Simulation summary

[r2SCAN meta-GGA] Tl2SrPbI6 in C2/m: volume per atom = 43.0 Å³/atom
[DFT-LDA] HfGeO4(100) surface in Cmmm, 9.8 Å thick (remark: doubtful: it includes the strain energy of another functional's geometry): surface energy γ = 1.27 J m-2
[DFT (PBEsol)] Zn2HgSeTe2 in P3m1, neutral zinc vacancy (next to 3 Se and 1 Te), calculated in a cell of 24 atoms: average outward relaxation of the first-neighbor shell around the defect = -0.066 Å, max. displacement of host atoms = 0.226 Å
[DFT (PBE)] CoNiB2 in C2/m, (100) surface, 3.6 Å film: density of states N(E) averaged over approximately EF ± 0.2 eV = 0.614 states/eV per atom
[DFT (PBEsol)] ordered In0.5Ga0.5P0.25As0.75 in R3m, neutral arsenic on the indium site (next to 4 As), calculated in a cell of 32 atoms: average outward relaxation of the first-neighbor shell around the defect = -0.011 Å, max. displacement of host atoms = 0.041 Å
[r2SCAN meta-GGA] CoNi2Si6(100) surface in I4/mmm, 5.7 Å thick: work function = 5.09 eV
[PET-OMAD-S (machine-learned potential)] TiNbC2(10-10) surface in R-3m, 3.6 Å thick: surface energy γ = 3.06 J m-2
[DFT (PBEsol)] HfWCN(11-20) surface in P3m1, 4.5 Å thick: surface energy γ = 3.12 J m-2
[MACE-MPA-0 (machine-learned potential)] CaZnO2 in Cmmm: max. Γ phonon freq. (computed cell) = 524.6 cm⁻¹
[DFT (PBE)] Ge2Sc2Te5 in Cm: volume per atom = 29.5 Å³/atom
[DFT (PBEsol)] LiTi2O4 in I41/amd, neutral lithium vacancy, calculated in a cell of 28 atoms: average outward relaxation of the first-neighbor shell around the defect = 0.049 Å, max. displacement of host atoms = 0.050 Å
[HSE06@PBE] Au2O3 in Fdd2, (010) surface, 12.8 Å film: theoretical band gap = 1.28 eV
[DFT (PBE)] α-cristobalite SiO2 in P41212, neutral oxygen vacancy, calculated in a cell of 24 atoms (remark: doubtful): max. displacement of host atoms = 0.934 Å
[SCAN] GaAlPAs in Pmm2, Zn substituting for Al, 1 in 8 (remark: doubtful: it includes the strain energy of another functional's geometry): substitution energy E_sub = 1.41 eV
[r²SCAN+rVV10] FeOCl-type TiNBr, sheet, 2-layer-thick film: CBM depth below vacuum = 5.68 eV
[PBE+D3(BJ)] NbMoSe4 in P-6m2, arsenic substituting for selenium (next to 3 Nb), 1 out of 16: unit-cell parameter a = 3.343 Å, c = 12.56 Å, average nearest-neighbor distance at the 3-coordinate dopant site = 2.591 Å, ΔV/V (per-atom volumes) = -0.792 %
[EAM (force field)] FeAl(110) surface in Pm-3m, 16.3 Å thick: surface energy γ = 1.25 J m-2
[revPBE+D3(BJ)] berndtite (SnS2) in P-3m1, sheet, 2-layer-thick film: hole effective mass mh* harmonically averaged over directions = 1.052 mₑ
[GFN1-xTB (tight binding)] ordered Mo0.5W0.5S2 in P-6m2, scandium substituting for molybdenum, -0.5% equibiaxial strain parallel to (0001), Sc doping level 25%: theoretical max. energy gap near EF = 0.225 eV, theoretical energy of the lowest unoccupied state relative to the highest occupied state = 0.000 eV [experiment: undoped Mo0.5W0.5S2 (alloy, P63/mmc): band gap 1.4 eV (photoluminescence at ambient conditions)]
[PBE+D3(BJ)] NbReS3Te in P3m1: unit-cell parameter a = 3.279 Å, c = 12.09 Å
[PET-OMat-S (machine-learned potential)] CuSn4 in Ccce: B0 = 45 GPa
[revPBE+D3(BJ)] BiSbSeTe2 in R3m, sheet, layer number N = 1: formation energy per atom = -0.12 eV/atom
[DFT (PBEsol)] SrCaAsI in Pmm2, silver substituting for calcium, +1% biaxial strain in the (001) plane (indexed on the ordered cell), 12.5% Ag doping (remark: doubtful: the moment doesn't fit the electron count, so bands are partly filled on this k-mesh): total spin magnetic moment of the cell = 0.750 Bohr magnetons, highest spin moment of any atom = 0.093 Bohr magnetons
[DFT (PBEsol)] rock salt CaS, bismuth substituting for sulfur, 6.25% Bi-doped: unit-cell parameter a = 5.690 Å, average nearest-neighbor distance at the 6-coordinate dopant site = 2.997 Å, ΔV/V (per-atom volumes) = 3.057 %